First-principles data

rVV10 run on trigonal Hf2Zr2S7Se (No. 156) finished: calculated largest spacing between adjacent energy levels near the Fermi level = 0.462 eV, calculated energy gap between occupied and unoccupied states = 0.462 eV
r2SCANh run on rhombohedral Ge2Bi2Te5 (No. 160) finished: calculated largest spacing between adjacent energy levels near the Fermi level = 0.596 eV, calculated energy gap between occupied and unoccupied states = 0.596 eV
HSE06 run on monoclinic Ga5Al3Sb8 (No. 8), neutral antimony-on-gallium antisite defect (site 3 of 5), 48-atom cell finished: calculated largest spacing between adjacent energy levels near the Fermi level = 0.366 eV, calculated energy gap between occupied and unoccupied states = 0.158 eV, total spin magnetic moment of the cell = 0.000 Bohr magnetons, maximum atom-resolved spin moment = 0.000 Bohr magnetons
HSE06 run on tetragonal HgZnSeTe (No. 115) finished: calculated largest spacing between adjacent energy levels near the Fermi level = 0.720 eV, calculated energy gap between occupied and unoccupied states = 0.720 eV
optPBE-vdW run on SnSb4Se7 (P21/m), neutral Se vacancy (site 7 of 7), 48-atom cell finished: calculated largest spacing between adjacent energy levels near the Fermi level = 0.315 eV, calculated energy gap between occupied and unoccupied states = 0.315 eV
HSE06 run on Pb4Cd2S3Se3 (C2/m) finished: calculated largest spacing between adjacent energy levels near the Fermi level = 0.889 eV, calculated energy gap between occupied and unoccupied states = 0.889 eV
r2SCAN+rVV10 run on Na3Ca3AlP4 (P63mc), neutral Ca vacancy, 44-atom cell finished: calculated largest spacing between adjacent energy levels near the Fermi level = 1.529 eV, calculated energy gap between occupied and unoccupied states = 0.000 eV
HSE06 run on Lu2C3N6 (R-3c), Sc substituting for Lu, 1 in 8 finished: calculated largest spacing between adjacent energy levels near the Fermi level = 5.140 eV, calculated energy gap between occupied and unoccupied states = 5.140 eV
HSE06 run on orthorhombic Ti3Pt2NiSi3 (No. 44), neutral vacant silicon site (next to 2 Ni, 2 Pt and 6 Ti), 36-atom cell finished: calculated largest spacing between adjacent energy levels near the Fermi level = 0.308 eV
TASK run on tetragonal SrPb2SnTe4 (No. 123), neutral hydrogen interstitial, 32-atom cell finished: calculated largest spacing between adjacent energy levels near the Fermi level = 0.288 eV, calculated energy gap between occupied and unoccupied states = 0.000 eV
r2SCAN0 run on orthorhombic ScAgSnS4 (No. 74) finished: calculated largest spacing between adjacent energy levels near the Fermi level = 1.773 eV, calculated energy gap between occupied and unoccupied states = 1.773 eV
GAM run on monoclinic Ge4SeTe3 (No. 6) finished: calculated largest spacing between adjacent energy levels near the Fermi level = 0.458 eV, calculated energy gap between occupied and unoccupied states = 0.458 eV
mBEEF run on MgCd4SeTe4 (Cm) finished: calculated largest spacing between adjacent energy levels near the Fermi level = 1.070 eV, calculated energy gap between occupied and unoccupied states = 1.070 eV
GW (G0W0 from PBE) run on Cu2GaAlO4 (Pmma) finished: calculated largest spacing between adjacent energy levels near the Fermi level = 2.614 eV, calculated energy gap between occupied and unoccupied states = 2.614 eV; vs observed: CuAl0.5Ga0.5O2 (alloy, R-3m): band gap 2.84 eV (optical absorption)
LDA run on rhombohedral LiScC2O6 (No. 148), carbon-site germanium, 1 in 8 finished: calculated largest spacing between adjacent energy levels near the Fermi level = 3.401 eV, calculated energy gap between occupied and unoccupied states = 3.401 eV
DD-r2SCANH run on rhombohedral RbCrC2O6 (No. 148), carbon-site germanium, 1 in 8 finished: calculated largest spacing between adjacent energy levels near the Fermi level = 6.033 eV, calculated energy gap between occupied and unoccupied states = 6.033 eV, total spin magnetic moment of the cell = 12 Bohr magnetons, maximum atom-resolved spin moment = 2.665 Bohr magnetons